{"formula": "ordered Mg0.4Zn0.6S0.8Se0.2", "sg": "R3m, rhombohedral", "case": "at the lattice parameters of Mg2Cd3S4Se", "xc": "HSE", "average nearest-neighbor distance [Å]": 2.485, "mean Zn-site bond distance (CN = 4) [Å]": 2.509}
{"formula": "strontium zirconium lead oxide (Sr2ZrPbO6)", "sg": "Pm, monoclinic", "xc": "HSE", "theoretical band gap [eV]": 3.21}
{"formula": "SrYNO", "sg": "P4/mmm, tetragonal", "xc": "TM", "remark": "doubtful", "effective mass of electrons [m₀]": 0.24}
{"formula": "SrZn2O3", "sg": "Immm", "case": "-1.5% biaxial strain in the (001) plane", "xc": "vdW-DF2", "volume per atom [Å^3/atom]": 13.2}
{"formula": "Zn2HgSe2Te", "sg": "Cm, monoclinic", "xc": "Stillinger-Weber (force field)", "remark": "without LO-TO splitting", "highest optical phonon frequency at Γ [cm⁻¹]": 321}
{"formula": "Ni3C", "sg": "R-3c", "case": "+2% biaxial strain in the (10-10) plane, other dimensions held", "xc": "HSEsol", "theoretical band gap [eV]": 0.00}
{"formula": "Mg-La-Ag compound Mg4LaAg", "sg": "P4/mmm, tetragonal", "xc": "HSE", "remark": "without LO-TO splitting", "highest optical phonon frequency at Γ [cm⁻¹]": 240}
{"formula": "Be2SbN3", "sg": "Cmc2_1, orthorhombic", "xc": "evGW0@r²SCAN", "theoretical band gap [eV]": 3.48}
{"formula": "Li3MgSc4Pt4", "sg": "P-1", "xc": "GGA-PBEsol", "volume per atom [Å^3/atom]": 17.0}
{"formula": "CaRhSiN", "sg": "P4/nmm", "xc": "HSE", "volume per atom [Å^3/atom]": 15.6}
{"formula": "silver gallium telluride (AgGaTe2)", "sg": "I-42d, tetragonal", "xc": "GGA-PBEsol", "remark": "doubtful", "volume per atom [Å^3/atom]": 29.8, "measured": "volume 29.51 Å³/atom (diffraction)"}
{"formula": "SrMgZn2HF7", "sg": "Amm2, orthorhombic", "xc": "HSE06+BSE", "lowest direct exciton binding energy [eV]": 1.850, "spectral position of the lowest-energy bright exciton [eV]": 4.014, "refractive index n at 589 nm with electron-hole interaction": 1.608}